Calculated properties

With GAM, we obtain for CsAu2P [Cmcm] a calculated direct gap Eg,dir of 1.295 eV.
With r2SCAN meta-GGA, we obtain for the (001) surface plane of cubic RhSbS [P2₁3, no. 198] (thickness t = 6.0 Å) a surface energy σ of 0.98 J/m².
Calculations on a neutral P-on-Ga antisite (PGa) in orthorhombic GaInPSb [I2₁2₁2₁, no. 24] (32-atom supercell, referenced to the pure elements) with GGA-PBEsol yield an E_f of 1.90 eV.
With DFT-LDA, we obtain for LaScAl2 [P4/mmm] (remark: doubtful: it includes the strain energy of another functional's geometry) an E_form of -0.40 eV/atom.
With r²SCAN+SOC, we obtain for Ge-site In (InGe) (site 1 of 3) in trigonal RhGe₄ [P3₁21, no. 152] (1 of 24 replaced) a near-Fermi-level density of states (DOS, window half-width ≈ 0.4 eV) of 0.246 states/eV per atom.
Calculations on a neutral Cu-on-Co antisite (CuCo) in rhombohedral Sn₂Co₂CuAg₃ [R3̄m, no. 166] (32-atom supercell) with GGA-PBEsol (remark: doubtful) yield a total spin magnetic moment of the cell of 0.000 Bohr magnetons and a maximum site-projected spin moment of 0.000 Bohr magnetons.
With SevenNet-l3i5 (machine-learned potential), we obtain for hexagonal CoTi₆Se₂ [P6̄2m, no. 189] a C44 of 54.59 GPa, a Poisson's ratio (Hill) of 0.350, a longitudinal wave speed cL in a polycrystal of 4.888 km s⁻¹, a vt (polycrystal) of 2.348 km s⁻¹ and a Debye temperature (elastic) of 315.1 K.
Measurements on Au4Fe (alloy, Fm-3m) find a saturation moment per atom of 0.52 μB (saturation magnetisation at 5 K). With GGA-PBEsol, we obtain for tetragonal Au₄Fe [I4/mmm, no. 139] a magnetic moment of 0.60 μB/atom.